Formula	Space group	Case	Theory	Remark	Result	expt.
monoclinic LiPr$_2$SbO$_6$	P2$_1$/c	-	r2SCAN	-	average volume per atom 12.7 Å^3/atom	-
orthorhombic BaSr$_3$Ti$_2$O$_8$	Amm2	-	HSE06	-	magnetization M 0.00 μ_B/atom	-
hexagonal CoPt$_2$	P6$_3$mc	-	PBEsol	-	weighted surface energy of the Wulff shape 1.78 J/m2; surface area fraction of the dominant form on the equilibrium crystal shape 38 %; flatness of the equilibrium crystal shape 1.47; elongation of the Wulff shape 1; Wulff shape sphericity Ψ 0.88; energy of formation of a 5 nm nanocrystal 0.175 eV atom⁻¹	-
monoclinic In$_6$AlAs$_7$	Cm	-	the study of doping limits (r2SCAN+rVV10, against HSE06's band edges)	-	p-type doping limit relative to the valence band maximum -0.47 eV; depth of the n-type pinning level below the bottom of the conduction band -0.96 eV	-
tetragonal strontium orthostannate (Sr$_2$SnO$_4$)	P4$_2$/ncm	-	HSE06	-	calculated energy gap 4.56 eV	Sr2SnO4 (Cmce): optical gap 4.6 eV (roughly, at an unstated temperature, by optical absorption)
triclinic MnGa$_3$Nb$_{11}$WO$_{36}$	P1	-	r2SCAN	-	shear modulus 52 GPa; Young modulus 130 GPa	-
HgCdSi2As4	P2221	-	r2SCAN	-	high-frequency dielectric constant ε$_∞$ (r2SCAN) 13.50	-
trigonal Co$_3$Be$_2$Si	P$\bar{3}$m1	-	r2SCAN	-	mean formation energy of a set of vacancies 2.07 eV	-
tetragonal MgCu$_4$P$_2$	P4$_2$/mnm	-	r2SCAN	-	average volume per atom 13.5 Å^3/atom	-
trirutile magnesium antimonate	-	-	G0W0 with the Bethe-Salpeter equation (from r2SCAN)	-	calculated optical gap E$_{opt}$ from G_0W_0 plus the Bethe-Salpeter equation 3.70 eV; lowest direct exciton energy (G0W0+BSE) 3.70 eV; calculated binding energy of the exciton associated with the optical gap 0.29 eV	band gap 4.05 eV (powder, UV-vis diffuse reflectance)
CsPmO2	P63/mmc	-	r2SCAN	-	density ρ 6.49 g/cm3; ΔE vs. competing phases -63 meV per atom	-
rhombohedral Cs$_3$Zr$_7$BCl$_{20}$	R$\bar{3}$c	-	r2SCAN+rVV10	-	average volume per atom 25.9 Å^3/atom	volume 26.29 Å³/atom (diffraction)
cubic Sr$_3$PI$_3$	I4$_1$32	-	HSE06	-	calculated min. direct gap 2.79 eV; calculated electronic band gap E$_g$ with SOC included 2.77 eV; density ρ 4.06 g/cm3; ΔE vs. competing phases -16 meV per atom	-
hexagonal CsB$_2$C$_{12}$	P6/m	-	r2SCAN	-	average volume per atom 16.0 Å^3/atom	-
monoclinic Nb$_2$Ni$_3$Pd$_3$	P2$_1$/m	-	r2SCAN	-	E$_{form}$ -0.30 eV atom⁻¹	-
Ba5Bi2O9Cl2	P63/mmc	-	HSE06	-	calculated energy gap 3.71 eV	-
monoclinic Sc$_{12}$V$_8$C$_{19}$	P2/m	-	r2SCAN	-	shear modulus 134 GPa; Young modulus 326 GPa	-
rhombohedral indium(I) sulfide (In$_2$S)	R$\bar{3}$m	-	r2SCAN+rVV10	-	calculated energy gap 0.00 eV	-
rhombohedral SrLaPTe	R3m	-	HSE06+D3	-	magnetization M 0.00 μ_B/atom	-
triclinic EuLu$_6$ZrMo$_{12}$O$_{48}$	P1	-	PBE0	-	calculated min. direct gap 1.85 eV; density ρ 3.85 g/cm3; ΔE vs. competing phases 1 meV per atom	-
cubic Ag$_6$BiO$_8$	Fm$\bar{3}$m	-	r2SCAN+rVV10	-	density ρ 6.53 g/cm3; ΔE vs. competing phases 56 meV per atom; cohesive energy E$_c$ 3.29 eV atom⁻¹; N(E$_F$) 0.57 per eV per atom	-
Na8Mg2In4SnGeTeSe4S11	P1	-	r2SCAN	-	shear modulus 12 GPa; Young modulus 31 GPa	-
monoclinic Hf$_2$ZrTa$_2$Fe$_2$Os$_5$Ir$_3$Al$_5$	C2	-	r2SCAN	-	incompressibility 246 GPa	-
tetragonal Mo$_5$As$_4$	I4/m	(110)-oriented surface	r2SCAN	-	specific surface energy 1.05 J/m2	-
Rb4SnGeSi2	I-4	-	r2SCAN+rVV10	-	E$_{form}$ -0.22 eV atom⁻¹	-
inverse Heusler Fe$_2$NiSi	-	(110)-oriented surface	RPBE	-	RPBE-calculated carbon adsorption energy ΔE_C* 1.63 eV; RPBE-calculated oxygen adsorption energy ΔE_O* -0.22 eV; DFT-RPBE ΔΔE_ads(C − O) 1.85 eV	-
orthorhombic gallium arsenate (GaAsO$_4$)	Imma	-	r2SCAN+rVV10	-	conduction-band effective mass 0.27 m_e	-
monoclinic Tl$_3$CdICl$_4$	C2/m	S substituting for Cl	r2SCAN+rVV10, against HSE06's band edges	-	dopant acceptor level above the VBM 0.59 eV; deepest defect level measured from the nearest band edge 0.59 eV	-
orthorhombic Ca$_5$Mg$_4$V$_6$O$_{24}$	Fddd	(001)-oriented surface	r2SCAN	may be polar	specific surface energy 1.00 J/m2	-
Li3NiFeSc3O8	C222	-	r2SCAN+U	-	density ρ 4.19 g/cm3; ΔE vs. competing phases 30 meV per atom	-
orthorhombic HfSn$_4$O$_{10}$	Cmmm	-	r2SCAN	-	average volume per atom 12.2 Å^3/atom	-
tetragonal Li$_2$Ba$_4$OF$_8$	P4/mmm	-	G0W0 from r2SCAN	-	calculated G₀W₀ gap 5.51 eV	-